| crystal | symmetry | system | theory | remark | calculated VBM–CBM gap [eV] | measured |
|---|---|---|---|---|---|---|
| Co₈Fe | No. 139 | +1.6% uniaxial strain along [100] | r2SCAN meta-GGA | - | 0.0 | - |
| Ag₃ZnCd₆Sr | No. 38 | at 6 GPa | OFR2 | - | 0.0 | - |
| Cu8Sn | I4/mmm | - | TM | - | 0.0 | - |
| SO₃ | No. 14 | +3% biaxial strain in the (001) plane, other dimensions held | rev-vdW-DF2 | - | 4.9 | - |
| Cd₄Sb₂S | No. 139 | on the lattice of Ca4Sb2S | GGA-PBEsol | - | 0.0 | - |
| 1T-TaTe2 | P-3m1 | - | HSE06 hybrid DFT | - | 0.0 | TaTe2 (C2/m): band gap 0 eV (metallic, no gap) |
| Nb | - | +3.6% shear strain between [110] and [001] | HSE06 hybrid DFT | - | 0.0 | unstrained Nb (Im-3m): band gap 0 eV (a metal, no gap) |
| CuPd₇ | No. 225 | - | HSE06 hybrid DFT | - | 0.0 | - |
| Ni₃VTi₂ | No. 166 | - | HSE06 hybrid DFT | - | 0.0 | - |
| SnGa₂ZnO₆ | No. 146 | +2% uniaxial strain along [11-20] | DFT-LDA | - | 1.8 | - |
| Co₄LaNaO₈ | No. 216 | - | GGA-PBEsol | - | 0.9 | - |
| CdIr₂Sc | No. 225 | - | HSEsol | - | 0.0 | - |
| Zr3Pd | Pm-3n | - | r2SCAN meta-GGA | - | 0.0 | - |
| C₄H₄GaI₃N₂ | No. 2 | - | HSEsol+SOC | - | 3.1 | - |
| Sn₂ZrHf₂Se₁₀ | No. 164 | - | EV93 | - | 0.7 | - |
| Pb4MgS3Se2 | I4mm | +1.5% shear strain between [100] and [001] | r2SCAN meta-GGA | doubtful: the cells may differ in a second way, such as a distortion that only some of them made, so their differences needn't come from the stated change | 1.0 | - |
| Zr3Se | Cmcm | - | HISS | - | 0.0 | - |
| Al₄NiCo₂Ru | No. 123 | -2.4% biaxial strain in the (100) plane | r2SCAN meta-GGA | - | 0.0 | - |
| Zn2HgS3 | P1 | - | DD-r2SCANH | - | 1.9 | - |
| CsMnCl3 | Pm-3m | +3% biaxial strain in the (001) plane | HSE06 hybrid DFT | - | 5.3 | - |
| C2H6Cl5TaTe | Cmc21 | at 2 GPa | r2SCAN+rVV10 | - | 1.9 | - |
| InFe₂Hf | No. 123 | - | GGA-PBEsol | - | 0.0 | - |
| anti-CdCl2-type Cs2O | R-3m | +1.5% biaxial strain in the (0001) plane | PBE0@PBE | - | 2.9 | unstrained Cs2O (R-3m): band gap 2.0 eV (approximate) |
| Sr₂P₂O₂Se₃ | No. 12 | - | TASK | - | 1.1 | - |
| bcc Ar | Im-3m | - | evGW@r2SCAN | - | 14.7 | Ar (Fm-3m): band gap 14.2 eV (exciton series limit in absorption and reflection) |
| Pb₃SnSc₈N₂ | No. 38 | - | HISS | - | 0.0 | - |
| Tl₂BeGeTe₄ | No. 121 | I-42m order with 100% unlike pairs | HSE06 hybrid DFT | - | 0.9 | - |
| PbCd₂SiSb₄ | No. 121 | - | r2SCAN meta-GGA | - | 0.0 | - |
| VScNO | No. 123 | - | HSE06 hybrid DFT | - | 1.3 | - |
| Al₂ZnO₄ spinel | No. 227 | -1% uniaxial strain along [110] | HSE06 hybrid DFT | - | 5.9 | - |
| KO | No. 64 | +0.75% uniaxial strain along [100] | HSE06 hybrid DFT | - | 4.0 | - |
| Rb2InBiCl6 | R3 | - | HSE06 hybrid DFT | - | 3.0 | - |